delafossite AgAlO$_2$ (R$\bar{3}$m, No. 166)
functional: HSE06@PBE
calculated max. energy gap near E$_F$: 2.736 eV
calculated gap between the highest occupied and lowest unoccupied levels: 2.736 eV
measured: band gap 3.2 eV (3-layer polytype, powder, diffuse reflectance)

NbReSi (P31m), Al substituting for Si (6-fold site), 1 in 9
functional: r²SCAN+SOC
remark: doubtful: it includes the strain energy of another functional's geometry
substitution energy: 0.7 eV